Simulation summary

crystal, symmetry, case, experiment, functional, remark, result
Hf2Ti2MoIr3, I-4m2, +1% biaxial strain in the (001) plane, -, DFT (r2SCAN), -, strain normal to the (001) plane -0.691 %
MoCuAl2, "P4/mmm, No. 123", -1.2% biaxial strain parallel to (100), -, PET-MAD-S 1.6 (machine-learned potential), -, "energy relative to the unstrained cell 2.808 meV/atom; mean in-plane stress, positive in tension -2.957 GPa"
MgScTa, "I4mm, No. 107", in the unit cell of MgScZr, -, DFT (r2SCAN), -, mean distance to the nearest neighbour 3.069 Å; mean distance from the Ta site to its 12 nearest neighbours 3.136 Å
dolomite CaMgC2O6, R-3, +0.8% uniaxial strain along [11-20], -, rev-vdW-DF2, -, "energy relative to the unstrained cell 0.200 meV/atom; uniaxial stress, positive in tension 1.103 GPa"
Cu2HgSnS2Se2, "P1, No. 1", -, -, BEEF-vdW, -, reflectance at 589 nm 31.87 %; refractive index at 589 nm 3.016; extinction coefficient at 589 nm 1.256; refractive index at 193 nm 2.104; extinction coefficient at 193 nm 1.687
Sr3PbH2, "Cmcm, No. 63", -, -, SevenNet-l3i5 (machine-learned potential), doubtful: it relaxed to a cell whose proportions differ from the given one's by over 8%, volume 26.6 Å³/atom
ScSbSeTe2, "R-3m, No. 166", -, -, DFT (LDA), -, density of states within about 0.2 eV of the Fermi level 0.106 states/eV per atom
Cd2AuZn3, "R-3m, No. 166", -, -, PET-OMat-S (machine-learned potential), -, shear modulus (Hill average) 19.30 GPa; Young's modulus (Hill average) 53.24 GPa; elastic constant C11 81.91 GPa; elastic constant C12 56.07 GPa; elastic constant C13 71.13 GPa; elastic constant C33 137.4 GPa
WMo2S6, -, "sheet, +4.5% biaxial strain in its plane", -, WC, -, electron affinity 4.93 eV
NbWFe2Co8, P-4m2, -, -, DFT (r2SCAN), -, net magnetic moment 1.41 μB/atom
Sc4BAs2, "I4/mmm, No. 139", in the unit cell of Sc4BSb2, -, SCAN+rVV10, -, density of states within about 0.2 eV of the Fermi level 0.693 states/eV per atom
Hf3Mo2Se9Te, "P3m1, No. 156", at a pressure of 2 GPa, -, r2SCAN+rVV10, -, volume 22.6 Å³/atom
Zn2SnPbW2O12, "P-3, No. 147", -, -, hybrid DFT (HSE06), -, computed smallest direct gap 2.917 eV
wurtzite InN, "P6_3mc, No. 186", -, volume = 15.39 Å³/atom (diffraction), PBEsol+D3(BJ), -, volume 15.1 Å³/atom
CaMoS4, "I4_1/a, No. 88", -, -, PET-MAD-S 1.6 (machine-learned potential), -, volume 23.9 Å³/atom
Ti2Ta5, "R-3m, No. 166", +1% uniaxial strain parallel to [11-20], -, DFT-PBEsol, -, volume 17.3 Å³/atom
CuFeBr2I2, "P1, No. 1", +2% biaxial strain parallel to (001), -, GW (G0W0@r2SCAN), -, computed band gap 1.96 eV
ZnN6, "C2, No. 5", -3% biaxial strain parallel to (001), -, optPBE-vdW, doubtful, mean electron effective mass 1.55 m_e
W3Se5Te, Cm, -, -, HSE06+D3(BJ), -, computed band gap 1.46 eV
Cs2MgSi, "Cmcm, No. 63", -, -, DFT (r2SCAN), doubtful: it includes the strain energy of another functional's geometry, formation energy 0.00 eV/atom
In2C3N6, "C2/m, No. 12", -, -, hybrid DFT (HSE06), -, computed smallest direct gap 2.619 eV
LaGa2, "P6/mmm, No. 191", -, -, SG4, -, density of states within about 0.2 eV of the Fermi level 0.552 states/eV per atom; mean Fermi velocity 4.595 10⁵ m/s
InAuAs2, "C2/m, No. 12", "+1.6% biaxial strain in (001), no Poisson relaxation", -, WC, -, density of states within about 0.2 eV of the Fermi level 0.257 states/eV per atom; mean Fermi velocity 8.555 10⁵ m/s
C11H20N2O3, "P1, No. 1", -, -, HSE06+D3(BJ), -, computed smallest direct gap 6.389 eV